| Compound | Space group | Case | expt. | Functional | Remark | Result |
|---|---|---|---|---|---|---|
| BaAl4 | I4/mmm | at 1 GPa | BaAl4 (I4/mmm) at ambient pressure: melting point = 1090 °C | r2SCAN | - | density of states within about 0.2 eV of the Fermi level 0.250 states/eV per atom; melting point 1413 K |
| hexagonal close-packed Zn | - | +2.25% biaxial strain parallel to (11-20) | unstrained Zn (P63/mmc): volume = 15.21 Å³/atom (diffraction) | vdW-DF | - | volume 15.8 Å³/atom |
| YAlN2 | R3m | - | - | PBE | - | elastic constant C13 80.03 GPa; elastic constant C33 293.5 GPa; elastic constant C44 1.04 GPa; Poisson's ratio (Hill average) 0.421 |
| HfZrMoN3 | P3m1 | +2.4% biaxial strain in the (0001) plane | - | LDA | - | lattice constant a 3.103 Å; lattice constant c 15.92 Å; density 10.20 g/cm³; mean distance to the nearest neighbour 2.205 Å; shortest distance from Zr to its first shell of neighbours 2.243 Å; longest distance from Zr to its first shell of neighbours 2.301 Å |
| MgCdZn2O4 | R3m | -0.75% biaxial strain parallel to (0001) | - | SevenNet-0 (machine-learned potential) | - | energy relative to the unstrained cell 0.886 meV/atom; mean in-plane stress, positive in tension -1.415 GPa |
| K2PtC2 | P-3m1 | +1% biaxial strain parallel to (0001) | - | PBEsol | doubtful: the differences between the cells may be largely numerical noise or rounding | electron effective mass 0.23 m_e |
| In | Im-3m | -2% uniaxial strain along [111] | unstrained In (I4/mmm): volume = 26.14 Å³/atom (diffraction) | SevenNet-l3i5 (machine-learned potential) | - | volume 27.9 Å³/atom |
| CoNi3Ge2Si2 | Pm | +1.5% [010] uniaxial strain | - | PBE | - | density of states within about 0.2 eV of the Fermi level 0.304 states/eV per atom |